Calculated properties

Compound & Space group & System & experiment & Method & Remark & Result \\
\hline
CrOs & Pm3̄m & - & - & r²SCAN & - & largest atomic moment 2.28 μB; magnetisation 0.88 T; size of the spin polarisation at Fermi level 91 %; lead of parallel spins over the best other order 43 meV per magnetic atom \\
V₅O₄F₂ & P3̄m1 & transition: Néel & - & r²SCAN+U+rVV10 fit to orders, Monte Carlo & - & Néel temperature by the fit to orders 486 K \\
Tc₂FeAl & Fm3̄m & - & - & PBE & - & largest atomic moment 2.25 μB; magnetisation 0.00 T; size of the spin polarisation at Fermi level 0.0 %; lead of parallel spins over the best other order -17 meV per magnetic atom \\
Bi₂O₂IBr & P4/nmm & - & - & HSE06+D3 & - & formation energy -1.08 eV per atom \\
ThTiGeO₆ & Cm & - & - & PBEsol & - & formation energy -2.91 eV per atom \\
LaPdGe & C2/m & - & - & r²SCAN & - & density 7.63 g/cm³; energy above competing phases 66 meV/atom; states at Fermi level 0.59 per eV per atom \\
Zr₃NiPd₂ & Cmcm & - & - & r²SCAN & - & density 8.28 g/cm³; energy above competing phases 9 meV/atom; cohesive energy 5.58 eV/atom; states at Fermi level 0.55 per eV per atom \\
CuMnSeI & P4/nmm & - & - & PBE & - & magnetic moment 0.00 μB per atom \\
Cs₃AuSe₂ & R3̄c & - & - & PBE & - & density 4.53 g/cm³; energy above competing phases -62 meV/atom; cohesive energy 2.74 eV/atom \\
TaSeS & P6₃mc & - & - & r²SCAN+rVV10 & - & largest atomic moment 0.33 μB; magnetisation 0.00 T; lead of parallel spins over the best other order -27 meV per magnetic atom \\
KFeF₃ & R3̄m & - & KFeF3 (Pm-3m): ordered moment 4.42 μB (for Fe) & r²SCAN & - & largest atomic moment 3.41 μB; magnetisation 0.00 T; lead of parallel spins over the best other order -71 meV per magnetic atom \\
Cu₃AsS₄ & P4̄3m & - & - & r²SCAN & - & magnetic moment 0.00 μB per atom \\
λ-Ta₂O₅ & - & - & - & r²SCAN & - & magnetic moment 0.00 μB per atom \\
TlMnO(OH)₃ & P1 & - & - & r²SCAN+U+rVV10 & - & density 5.58 g/cm³ \\
Ni4MnO5 & P63/mmc & - & - & r²SCAN linear response & - & Curie-Weiss temperature by linear response -792 K \\
LiNi₆CoO₈ & Fm3̄m & - & - & r²SCAN+U & - & largest atomic moment 1.65 μB; magnetisation 0.00 T; lead of parallel spins over the best other order -115.8 meV per magnetic atom \\
Li₇NiN₂ & P3m1 & - & - & r²SCAN & - & density 1.82 g/cm³; energy above competing phases 136 meV/atom; cohesive energy 2.75 eV/atom; states at Fermi level 0.06 per eV per atom \\
BaNi₄S₄ & Cmmm & - & - & r²SCAN & the magnetic order is undecided & magnetic moment 0.59 μB per atom \\
YMnNi₂Al₂ & P6/mmm & - & - & PBE & - & density 5.57 g/cm³; energy above competing phases 0 meV/atom; cohesive energy 4.61 eV/atom; states at Fermi level 0.38 per eV per atom \\
AgBaScSe₃ & Cmcm & - & - & r²SCAN+rVV10 & - & density 5.81 g/cm³; energy above competing phases 20 meV/atom; cohesive energy 4.62 eV/atom \\
LiBi2AuSe4 & C2/c & - & - & r²SCAN & - & formation energy -0.53 eV per atom \\
Cu₂SnTe₃ & Cc & - & - & HSE06 & - & theoretical band gap 0.28 eV \\
Ba₂FeP₂ & Ibam & - & - & r²SCAN+rVV10 & the magnetic order is undecided & largest atomic moment 3.10 μB; magnetisation 0.00 T; size of the spin polarisation at Fermi level 0.0 %; lead of parallel spins over the best other order -3 meV per magnetic atom \\
Pd₂GaSn & Pmc2₁ & - & - & r²SCAN & - & density 9.42 g/cm³; cohesive energy 4.10 eV/atom; states at Fermi level 0.317 per eV per atom \\
Mg₄CoNi₃Si₄ & Pm & - & - & r²SCAN & - & density 4.41 g/cm³; energy above competing phases 6 meV/atom; cohesive energy 4.09 eV/atom; states at Fermi level 0.30 per eV per atom \\
BaLa₂TiS₅ & I4/mcm & - & - & PBE & - & theoretical band gap 0.00 eV \\
BaMg(CO₃)₂ & R3̄c & - & - & PBE & - & magnetic moment 0.00 μB per atom \\
CaCuPt₂O₆ & Cmmm & - & - & r²SCAN & - & formation energy -1.26 eV per atom \\
Ba2CoGeO6 & P21 & - & - & r²SCAN+U & - & largest atomic moment 2.94 μB; magnetisation 0.00 T; lead of parallel spins over the best other order -3.6 meV per magnetic atom \\
NaSrP & P6₃/mmc & - & - & HSE06 & - & formation energy -0.81 eV per atom \\
BaLaRu₂O₆ & Cmmm & - & - & r²SCAN & - & volume 12.7 Å³ per atom \\
beta-NaFeO2-type ZnGeN₂ & - & - & - & r²SCAN & - & bulk modulus 186 GPa \\